Computed values

Measurements on Sc2Co (I4/mcm) find a volume of 19.04 Å³/atom (diffraction). According to PET-OMat-S (machine-learned potential), Sc2Co (space group I4/mcm) has a volume of 19 Å^3/atom.

Experiment gives unstrained KMgF3 (Pm-3m) a volume of 12.70 Å³/atom (diffraction). At the r2SCAN+rVV10 level, perovskite KMgF3 (space group Pm-3m) (+0.8% biaxial strain in the (001) plane) shows a volume of 12 Å^3/atom.

At the PBE level, PtAg (space group P4/mmm) shows a volume of 17 Å^3/atom.

Measurements on Nb (Im-3m) find a volume of 18.07 Å³/atom (diffraction). At the MS2 level, Nb (space group Im-3m) shows a volume of 18 Å^3/atom.

In the lab, unstrained BN (F-43m) shows a volume of 5.91 Å³/atom (diffraction). According to non-SCC DFTB (tight binding), BN (space group F-43m) (+2% biaxial strain in the (001) plane) has a volume of 7 Å^3/atom.

In the lab, LuRu (Pm-3m) shows a volume of 18.45 Å³/atom (diffraction). At the PBEsol level, LuRu (space group Pm-3m) shows a volume of 18 Å^3/atom.

At the PBE level, Ru3Pd (space group Pm-3m) shows a volume of 14 Å^3/atom.

According to r2SCAN+D3(BJ), GeSSe (space group P3m1) (-1% uniaxial deformation along [0001]) has a volume of 21 Å^3/atom.

At the PET-OMat-S (machine-learned potential) level, WMoSi (space group F-43m) shows a volume of 18 Å^3/atom.

As measured, KLaO2 (R-3m) has a volume of 18.49 Å³/atom (diffraction). According to PBEsol, KLaO2 (space group R-3m) has a volume of 18 Å^3/atom.

At the PBE level, Nb2CIn MAX phase shows a volume of 16 Å^3/atom.

As measured, unstrained TaC (Fm-3m) has a volume of 11.04 Å³/atom (diffraction). According to PBE, cubic TaC (+2.4% uniaxial deformation along [001]) has a volume of 11 Å^3/atom.

Measurements on unstrained Mg2Si (Fm-3m) find a volume of 21.34 Å³/atom (diffraction). According to PBEsol, beta-Mg2Si (under biaxial strain of -2.4% in the (001) plane) has a volume of 20 Å^3/atom.

When unstrained Lu (P63/mmc) is measured, the volume is 29.69 Å³/atom (diffraction). According to r2SCAN, Lu (space group P63/mmc) (under biaxial strain of +3% in the (0001) plane) has a volume of 30 Å^3/atom.

According to r2SCAN, HfVMoC2 (space group R3m) has a volume of 12 Å^3/atom.

Measurements on SiC (F-43m) at ambient pressure find a volume of 10.35 Å³/atom (diffraction). At the PBEsol level, 3C-SiC (P = 6 GPa) shows a volume of 10 Å^3/atom.

As measured, RhTe (P63/mmc) has a volume of 19.51 Å³/atom (diffraction). At the SevenNet-0 (machine-learned potential) level, RhTe (space group P63/mmc) shows a volume of 21 Å^3/atom.

In the lab, ScS (Fm-3m) shows a volume of 17.23 Å³/atom (diffraction). At the MACE-MPA-0 (machine-learned potential) level, rock-salt ScS (space group Fm-3m) shows a volume of 18 Å^3/atom.

Measurements on MgCO3 (R-3c) find a volume of 9.31 Å³/atom (diffraction). At the LDA level, calcite-type MgCO3 shows a volume of 9 Å^3/atom.

Experimentally, In2S3 (R-3c) has a volume of 21.83 Å³/atom (diffraction). At the PBEsol level, ε-In2S3 shows a volume of 22 Å^3/atom.

At the PET-OMAD-S (machine-learned potential) level, InGa2N3 (space group P3m1) shows a volume of 13 Å^3/atom.

In the lab, unstrained NbC (Fm-3m) shows a volume of 11.16 Å³/atom (diffraction). At the MEAM (force field) level, rock-salt NbC (under biaxial strain of +1% in the (001) plane) shows a volume of 12 Å^3/atom.

Measurements on MoB2 (P6/mmm) find a volume of 8.27 Å³/atom (diffraction). According to r2SCAN, α-MoB2 (space group P6/mmm) has a volume of 9 Å^3/atom.

According to PBEsol, Rb2PtSe2 (space group Immm) has a volume of 29 Å^3/atom.

At the PET-OMat-S+D3(BJ) (machine-learned potential) level, Zn2STe (space group P3m1) (at 0.5 GPa) shows a volume of 24 Å^3/atom.

According to r2SCAN+rVV10, Sc2AlC2 (space group I4/mmm) has a volume of 14 Å^3/atom.

In the lab, unstrained Zr2N2S (P-3m1) shows a volume of 14.43 Å³/atom (diffraction). According to PBE, Zr2N2S (space group P-3m1) (-1% biaxial strain in the (0001) plane) has a volume of 15 Å^3/atom.

In experiments on GaN (P63mc), the volume is 11.52 Å³/atom (diffraction). At the PBEsol level, zinc-blende GaN (space group F-43m) shows a volume of 11 Å^3/atom.

At the r2SCAN level, K4TeSe (space group P4/mmm) shows a volume of 42 Å^3/atom.

As measured, unstrained MgO (Fm-3m) has a volume of 9.33 Å³/atom (298 K, diffraction). According to PET-OMAD-S (machine-learned potential), MgO (space group Fm-3m) (+1.6% uniaxial deformation along [001]) has a volume of 9 Å^3/atom.

At the PET-OMAD-S (machine-learned potential) level, HgZnSe2 (space group P3m1) shows a volume of 25 Å^3/atom.

In the lab, NiAl (Pm-3m) at ambient pressure shows a volume of 11.96 Å³/atom (diffraction). According to r2SCAN, B2 NiAl (space group Pm-3m) (at 2.5 GPa) has a volume of 12 Å^3/atom.